C₄H₅NO₃ in #19, pressure: 1 GPa by HSE06+D3 → volume 8.7 Å³/atom; vs expt.: C4H5NO3 (P212121) at ambient pressure: volume = 9.41 Å³/atom (133 K, diffraction)
Mg₆Si₂NF in #225, +0.8% isotropic strain within the (111) plane by TPSS → volume 16.0 Å³/atom
C4Br6 in C2/m by rVV10 → volume 29.4 Å³/atom
K₂Cu₃Br₅ in #12 by SevenNet-l3i5+D3(BJ) (machine-learned potential) → volume 24.4 Å³/atom